Computed values

r2SCAN+D3(BJ) gives a neutral Li interstitial (Li_i) in MoWV2S8 [P-6m2, No. 187] (36-atom supercell) a largest displacement of a host atom of 1.392 Å. r2SCAN gives MnTi5Cr2Zr4 [Amm2, No. 38] (remark: doubtful: it includes the strain energy of another functional's geometry) a heat of formation of 0.14 eV per atom. r2SCAN+D3(BJ) predicts that a neutral S vacancy (site 4 of 4) in Zr2TiS4Se2 [Cm] (36-atom cell) (remark: doubtful) has a total magnetic moment per cell of 2 μ_B and a max. atomic spin moment m_s of 0.537 μ_B. HSE06 predicts that the (11-20) facet of SrHOBr [P6_3mc, No. 186] (10.4 Å thin film) has a calculated bandgap energy of 5.47 eV. r2SCAN gives the (10-10) surface of FeCo3 [P-3m1] (4.2 Å film) a near-Fermi-level density of states (DOS, window half-width ≈ 0.2 eV) of 0.853 states/eV per atom, a spin polarisation of the electronic states near the Fermi level of -67.18 % and a max. atomic spin moment m_s of 3.093 μ_B. HSE06 predicts that Sc6AlGaO [F-43m] has a heat of formation of -0.96 eV per atom. HISS+SOC gives the (11-20) facet of ordered MgS0.5Te0.5 [R3m, No. 160] (6.4 Å thin film) an EA of 2.82 eV. HSE06 predicts that a 2D slab of SnMnS4 [P2/m, No. 10] (number of layers: 3) has an ionization potential of 6.38 eV. HSE12s predicts that a neutral Ni vacancy (VNi) in TiNiSi-type NiMnGe (24-atom supercell) has a near-Fermi-level density of states (DOS, window half-width ≈ 0.4 eV) of 0.346 states/eV per atom, a spin polarisation of the electronic states near the Fermi level of -10.69 %, a total magnetic moment per cell of 31.15 μ_B and a max. atomic spin moment m_s of 4.311 μ_B. PET-OMat-S (machine-learned potential) predicts that the (100) facet of SnCdNa2S4 [I-4, No. 82] (12.9 Å thin film) has a surface energy σ of 0.31 J/m². HSE06 predicts that the (100) facet of BiSnCu2Au2 [I4mm, No. 107] (4.2 Å thin film) has a WF of 3.98 eV. HSE06 gives a neutral Cu vacancy (VCu) (site 4 of 4) in Sn3Cu8Sc [P3m1, No. 156] (36-atom supercell, elemental reference states) (remark: doubtful: it includes the strain energy of another functional's geometry) a formation energy of 0.71 eV. HSE06+D3(BJ) predicts that a neutral Zr vacancy (VZr) in ZrBr2I2 [C2/c, No. 15] (30-atom supercell) (remark: doubtful) has a calculated width of the largest electronic gap close to E_F of 1.389 eV. SOGGA gives Ru2Nd2O7 [I4_1/amd, No. 141] a near-Fermi-level density of states (DOS, window half-width ≈ 0.4 eV) of 1.615 states/eV per atom, a spin polarisation of the electronic states near the Fermi level of 59.28 % and a max. atomic spin moment m_s of 2.774 μ_B. In the lab, Ru2Nd2O7 (Fd-3m) shows an ordered moment of 1.54 μB (for Nd, at 0.4 K, by neutron diffraction, on a powder). r2SCAN+D3(BJ) gives the (010) facet of AlZnCu4 [C2/m, No. 12] (5.2 Å thin film) a near-Fermi-level density of states (DOS, window half-width ≈ 0.2 eV) of 0.291 states/eV per atom. WC gives the (010) facet of double perovskite TiNiLa2O6 (5.5 Å thin film) (remark: doubtful: it includes the strain energy of another functional's geometry) a surface energy σ of 1.27 J/m².